Crystal, Symmetry, Case, Theory, Remark, Result, experiment
ScCo2Ga3, "Cmcm, No. 63", -, r2SCAN+rVV10, -, formation energy -0.36 eV per atom, -
RuIn15Sb8P8, "C2, No. 5", -, r2SCAN+rVV10, -, bulk modulus 58 GPa, -
CrTaO4, "I4_1md, No. 109", (100)-oriented surface, r²SCAN, -, adsorption energy of whole H2 in r2SCAN -0.34 eV, -
MgZrAg, P4/nmm, -, r²SCAN, -, formation energy -0.14 eV per atom, -
Sc3Cu2Ga, "P-3m1, No. 164", -, r2SCAN+rVV10, -, shear modulus 45 GPa; Young's modulus 117 GPa, -
LaCu, "Pnma, No. 62", (001)-oriented surface, r2SCAN+rVV10, -, work function 2.86 eV, -
CeZnGe, "P6_3/mmc, No. 194", -, r²SCAN, -, formation energy -0.74 eV per atom, -
La3Ag3Bi4, "I-43d, No. 220", (310)-oriented surface, r²SCAN, may be polar, surface energy 0.86 J/m², -
Ba4ZrO6, I4/mmm, -, HSE, -, calculated band gap 3.85 eV, -
Cu8Ti15IrO40, "P1, No. 1", -, HSE, -, volume 10.6 Å³ per atom, -
Ti16O, "P-3m1, No. 164", no spin, r²SCAN, -, formation energy -0.35 eV per atom, -
BiZr4Te3, "P-6m2, No. 187", (11-20)-oriented surface, r2SCAN+D4, -, work function 3.86 eV, -
Mo2Ni3Si, P63/mmc, (11-20) surface, the study of adsorption in BEEF-vdW (on RPBE's structures), -, spread of the adsorption energy of OH over BEEF-vdW's ensemble 0.22 eV; spread of the adsorption energy of Cl over BEEF-vdW's ensemble 0.11 eV; spread of the adsorption energy of Cl less that of OH over BEEF-vdW's ensemble 0.16 eV, -
ScWN3, C2/c, (110) surface, r²SCAN, -, ionization potential 5.93 eV, -
Ca4Nb2O9, "P2_1/c, No. 14", -, HSE, -, formation energy -3.06 eV per atom, -
KBi2CuS4, "Cmc2_1, No. 36", -, r2SCAN+rVV10, -, volume 24.2 Å³ per atom, volume 24.71 Å³/atom (diffraction)